Calculated properties

Formula & Symmetry & Case & Theory & Result & measured \\
\hline
NiV2F12 & P-1 & neutral Ni-on-V antisite, 45-atom cell & rVV10 & computed widest gap near the Fermi level 1.184 eV; computed gap between filled and empty levels 0.000 eV & - \\
Ca$_2$GeS$_4$ & Ama2, No. 40 & - & HSE & computed widest gap near the Fermi level 3.649 eV; computed gap between filled and empty levels 3.649 eV & - \\
ordered Si$_{0.5}$Ge$_{0.5}$ & Pmmn, No. 59 & Si$_{Ge}^{0}$ center, 32-atom cell & r2SCAN0+SOC & computed widest gap near the Fermi level 1.447 eV; computed gap between filled and empty levels 1.447 eV & Si0.5Ge0.5 (alloy, amorphous): optical gap 1.45 eV (film, hydrogenated a-Si,Ge:H, about 50 at.% Ge, glow discharge, Tauc plot) \\
BaPb$_2$S$_3$ & P$\bar{3}$m1, No. 164 & P$_{S}$ center (next to 3 Ba and 3 Pb), 3.7% P & HSE & computed widest gap near the Fermi level 1.601 eV; computed gap between filled and empty levels 0.000 eV & - \\
ordered Cd$_{0.5}$Zn$_{0.5}$S & I$\bar{4}$m2, No. 119 & In$_{Zn}$ center, 1 in 8 & DFT-LDA & computed widest gap near the Fermi level 0.863 eV; computed gap between filled and empty levels 0.000 eV & - \\
YInO$_3$ (yttrium indium oxide) & P6$_3$cm, No. 185 & - & r2SCAN+rVV10 & computed widest gap near the Fermi level 2.625 eV; computed gap between filled and empty levels 2.625 eV & band gap 3.8 eV (powder, diffuse reflectance edge) \\
K$_2$Pb$_2$Ge$_2$O$_7$ & P$\bar{3}$, No. 147 & - & HSE & computed widest gap near the Fermi level 4.222 eV; computed gap between filled and empty levels 4.222 eV & - \\
LaZrSbO$_6$ & P312, No. 149 & - & TASK & computed widest gap near the Fermi level 4.907 eV; computed gap between filled and empty levels 4.907 eV & - \\
CsBiNb2O7 & Pmc21 & P substituting for O (site 4 of 4), 1 in 28 & HSE & computed widest gap near the Fermi level 1.386 eV; computed gap between filled and empty levels 1.386 eV; net spin moment of the cell 1 μB; largest spin moment on one atom 0.431 μB & - \\
MgPb$_7$Se$_8$ & P$\bar{1}$, No. 2 & - & RS-DDH+SOC & computed widest gap near the Fermi level 0.303 eV; computed gap between filled and empty levels 0.303 eV & - \\
BaCrO$_4$ (barium chromate) & I4$_1$/a, No. 88 & Mo$_{Cr}$ center, 1 in 10 & HSE & computed widest gap near the Fermi level 4.259 eV; computed gap between filled and empty levels 4.259 eV & undoped BaCrO4 (Pnma): band gap 2.63 eV (powder, UV-visible diffuse reflectance) \\
ordered Cs$_2$S$_{0.5}$Se$_{0.5}$ & R$\bar{3}$m, No. 166 & V$_{S}^{0}$ center, 24-atom cell & SCAN & computed widest gap near the Fermi level 1.571 eV & - \\
ordered MgSe$_{0.5}$Te$_{0.5}$ & Cm, No. 8 & Ga$_{Mg}$ center (site 4 of 4), 1 in 16 & r²SCAN & computed widest gap near the Fermi level 1.451 eV; computed gap between filled and empty levels 0.273 eV & - \\
ordered Cd$_{0.625}$Zn$_{0.375}$S$_{0.875}$Se$_{0.125}$ & P3m1, No. 156 & Se$_{S}^{0}$ center (site 7 of 7), 48-atom cell & DD-r2SCANH & computed widest gap near the Fermi level 2.249 eV; computed gap between filled and empty levels 2.249 eV & - \\
Rb$_2$PdF$_2$Cl$_2$ & Cmmm, No. 65 & Br$_{Cl}$ center, 1 in 8 & HSE & computed widest gap near the Fermi level 3.367 eV; computed gap between filled and empty levels 3.367 eV & - \\
MgS$_2$O$_7$ (magnesium pyrosulfate) & P$\bar{1}$, No. 2 & - & N12-SX & computed widest gap near the Fermi level 8.229 eV; computed gap between filled and empty levels 8.229 eV & - \\
GeSiCSn & I2$_1$2$_1$2$_1$, No. 24 & Sb$_{Sn}$ center, 1 in 8 & EV93 & computed widest gap near the Fermi level 0.415 eV; computed gap between filled and empty levels 0.000 eV & - \\
K2PdF4 & P4/mmm & neutral F vacancy, 28-atom cell & r2SCAN+D3(BJ) & computed widest gap near the Fermi level 1.442 eV; computed gap between filled and empty levels 1.297 eV & - \\
Cs2TeCl4Br2 & I4/mmm & - & DD-PBE0 & computed widest gap near the Fermi level 3.965 eV; computed gap between filled and empty levels 3.965 eV & - \\
cubic potassium tantalate & - & Ga$_{Ta}$ center, 1 in 8 & GAM & computed widest gap near the Fermi level 1.965 eV; computed gap between filled and empty levels 0.000 eV & undoped KTaO3 (cubic perovskite, Pm-3m): band gap 3.57 eV (electroreflectance) \\
B$_4$PAs$_2$Sb & R3m, No. 160 & Sb$_{P}^{0}$ center, 32-atom cell & GW (G0W0 from r2SCAN) & computed widest gap near the Fermi level 1.128 eV; computed gap between filled and empty levels 1.128 eV & - \\
BaAu$_2$SnS$_4$ & C222$_1$, No. 20 & Pb$_{Sn}$ center, 1 in 4 & r2SCANh & computed widest gap near the Fermi level 1.230 eV; computed gap between filled and empty levels 1.230 eV & - \\
ZnSbI & Cmcm, No. 63 & - & HSE06+D3(BJ) & computed widest gap near the Fermi level 1.202 eV; computed gap between filled and empty levels 1.202 eV & - \\
MgCu2SiSe4 & Pmn21 & Co substituting for Cu, 1 in 8 & r2SCAN+rVV10 & computed widest gap near the Fermi level 0.771 eV; computed gap between filled and empty levels 0.771 eV & - \\
Sc$_4$In$_3$N$_7$ & Imm2, No. 44 & Sn$_{In}$ center (site 3 of 3), 1 in 6 & HSE & computed widest gap near the Fermi level 2.193 eV; computed gap between filled and empty levels 0.000 eV & - \\
Hf$_2$Zr$_2$SnS$_{10}$ & P$\bar{1}$, No. 2 & Sn$_{Zr}^{0}$ center, 30-atom cell & HSE06+D3(BJ) & computed widest gap near the Fermi level 1.519 eV; computed gap between filled and empty levels 1.519 eV & - \\
ScVO$_4$ (scandium vanadate) & Cmcm, No. 63 & Hf$_{V}$ center, 1 in 6 & DSH & computed widest gap near the Fermi level 3.512 eV; computed gap between filled and empty levels 1.245 eV; net spin moment of the cell 1 μB; largest spin moment on one atom 0.460 μB & undoped ScVO4 (I41/amd): optical gap 3.49 eV (77 K, lowest band of the luminescence excitation spectrum) \\
HfS$_3$ (hafnium trisulfide) & P2$_1$/m, No. 11 & Ir$_{Hf}$ center, 25% Ir & mBEEF & computed widest gap near the Fermi level 0.909 eV; computed gap between filled and empty levels 0.323 eV & undoped HfS3 (P21/m): band gap 1.95 eV \\
NbSe$_2$Br$_2$ & C2/m, No. 12 & - & HSE06+SOC & computed widest gap near the Fermi level 1.817 eV; computed gap between filled and empty levels 1.817 eV & - \\
In$_7$P$_6$As & Imm2, No. 44 & Si$_{In}$ center (site 3 of 4), 1 in 14 & HLE17 & computed widest gap near the Fermi level 0.654 eV; computed gap between filled and empty levels 0.000 eV & - \\
BaCuP$_2$O$_7$ & P$\bar{1}$, No. 2 & K$_{Ba}$ center, 1 in 4 & r²SCAN & computed widest gap near the Fermi level 3.432 eV; computed gap between filled and empty levels 0.000 eV & - \\
LiNbO3-type ZnTiO3 & R3c & - & HISS+SOC & computed widest gap near the Fermi level 5.372 eV; computed gap between filled and empty levels 5.372 eV & ZnTiO3 (R-3): band gap 3.1 eV \\